DFT results

Calculations on Ba3ScS4Cl [I4/mcm] with DFT (PBE) yield a V/N of 29 Å^3/atom. With r2SCAN meta-GGA, we obtain for Al2 Pt4 Sc3 [P-62m] a crystal density of 10.15 g/cm3, a cohesive energy of 5.68 eV/atom and a total DOS at the Fermi energy of 0.72 per eV per atom. Calculations on Ag1 Cu1 S4 [P2/m] with r2SCAN+rVV10 yield a magnetic moment of 0.0 μ_B/atom. With HSE06 hybrid DFT, we obtain for AgNO2 (silver(I) nitrite) [Imm2] a calculated smallest direct band-gap energy Eg,dir of 4.26 eV, a crystal density of 3.90 g/cm3 and a ΔE vs. competing phases of 103 meV per atom. In the lab, it shows a density of 4.45 g/cm³ (293 K). Calculations on Ba1 S2 Sn1 [Cc] with r2SCAN+rVV10 yield a V/N of 29 Å^3/atom. In experiments on Ba1 S2 Sn1 (P21/c), the volume is 28.57 Å³/atom (diffraction). Calculations on K4V2O7 (tetrapotassium divanadate) [C2/m] with HSE06 hybrid DFT yield a calculated band gap of 5.0 eV. With r2SCAN meta-GGA, we obtain for YGe2 [P6/mmm] a heat of formation of -0.5 eV/atom. With r2SCAN meta-GGA, we obtain for FeSe (ferrous selenide) [Pnma] a magnetic moment of 0.0 μ_B/atom. With r2SCAN meta-GGA, we obtain for Ba1 O8 Pb4 W1 [F-43m] a crystal density of 7.34 g/cm3, a ΔE vs. competing phases of 73 meV per atom and a cohesive energy of 5.02 eV/atom. Calculations on TlS (thallium monosulfide) [P-62m] with r2SCAN+rVV10 yield a crystal density of 6.81 g/cm3, a ΔE vs. competing phases of 58 meV per atom and a cohesive energy of 2.99 eV/atom. Experiment gives TlS (tetragonal, I4/mcm) a density of 7.61 g/cm³. Calculations on 1144-type CsSrFe4As4 with r2SCAN+rVV10 yield a heat of formation of -0.5 eV/atom. With PBE0, we obtain for Cl4 Li3 Na1 [Pm-3m] a calculated band gap of 8.0 eV.